First-principles data

Formula  Symmetry  Case  Functional  Remark  Result  expt.
InAl2P2As  P3m1  +3.38% shear strain between [1-100] and [11-20]  PBE+D3(BJ)  -  hole mass (harmonic mean over directions) 0.214 m_e  -
In2Al2PSb3  R3m  -  PET-OMAD-S (machine-learned potential)  -  bulk modulus 50 GPa  -
GaCu4AsO8  I-4m2  -  PET-OMat-S (machine-learned potential)  -  bulk modulus 81 GPa  -
ordered TiSi0.5Ge0.5  Pmmm  -  DFT-LDA  -  lowest optical phonon at the zone centre (negative if imaginary) 92.17 cm⁻¹  -
K3As  Fm-3m  -  DFT-LDA  without LO-TO splitting  highest zone-center phonon frequency 133 cm-1  -
PbSi5N8  R-3m  (0001) plane strained biaxially by +4.5%  DFT (PBE)  -  energy relative to the unstrained cell 64.70 meV/atom; mean in-plane stress, positive in tension 22.09 GPa  -
TiSr2N2Br2  I4/mmm  pressurized to 5 GPa  r2SCAN meta-GGA  -  computed smallest direct gap 0.721 eV  -
half-Heusler zirconium nickel tin  -  (001) plane strained biaxially by +1%  DFT (PBEsol)  without LO-TO splitting  highest zone-center phonon frequency 226 cm-1  -
molybdenum disulphide (MoS2)  -  atomically thin sheet, lattice fixed to that of MoSe2  DFT (PBEsol)  -  electron affinity 4.8 eV  -
Ba2H3NO6  P-62m  -  MACE-MPA-0 (machine-learned potential)  -  volume 14 Å³/atom  volume = 13.09 Å³/atom (150 K, diffraction)
PZO (PbZrO3)  Pnma  -  SevenNet-0 (machine-learned potential)  -  formation energy -2.5 eV/atom  -
NaAs  P4/mmm  -  DFT (PBEsol)  doubtful  density of states within about 0.2 eV of the Fermi level 0.295 states/eV per atom  -
PbMgO2  P4mm  -  MACE-MPA-0+D3(BJ) (machine-learned potential)  -  lowest optical phonon at the zone centre (negative if imaginary) 173.8 cm⁻¹  -
TlScCs2Cl6  Fm-3m  (001) plane strained biaxially by +0.8%  DFT (PBEsol)  -  computed smallest direct gap 3.338 eV  -
KLaAl2Ge2  Pmm2  -  DFT-LDA  -  density of states within about 0.2 eV of the Fermi level 0.442 states/eV per atom  -
AlGa4In3As8  Pm  -  PET-OMat-S (machine-learned potential)  -  formation energy -0.3 eV/atom  -
Pb7Pt4Sb  R3  -  PET-MAD-S 1.6 (machine-learned potential)  -  volume 26 Å³/atom  -
cubic perovskite GeTiO3  -  -  DFT (PBEsol)  doubtful  hole mass (harmonic mean over directions) 1.415 m_e  -
AlCuAsCl  R3m  -  PBE+D3(BJ)  -  volume 17 Å³/atom  -
Al3PSb2  Imm2  -  PBE0  -  computed band gap 2.2 eV  -
ordered PbTe0.75Se0.25  Pm-3m  uniaxial strain ∥ [110]: -1%  DFT (PBEsol)  -  energy relative to the unstrained cell 0.444 meV/atom; uniaxial stress, positive in tension -0.439 GPa  -
SnSi2O6  C2  (001) plane strained biaxially by -1.6%  DFT (PBE)  -  lattice constant a 9.206 Å; lattice constant b 4.881 Å; lattice constant c 5.803 Å; density 3.450 g/cm³; mean distance to the nearest neighbour 1.676 Å; shortest distance from O to its first shell of neighbours 1.637 Å  -
Sn2Cu3Ag3  Pm  -  PET-OMAD-S (machine-learned potential)  -  bulk modulus 103 GPa  -
ordered MoSe1.5Te0.5  P3m1  (0001) plane strained biaxially by -1.2%  GLLB-SC  -  computed band gap 1.0 eV  MoSe1.5Te0.5 (alloy, P63/mmc): optical gap = 1.42 eV (1 layer, photoluminescence peak)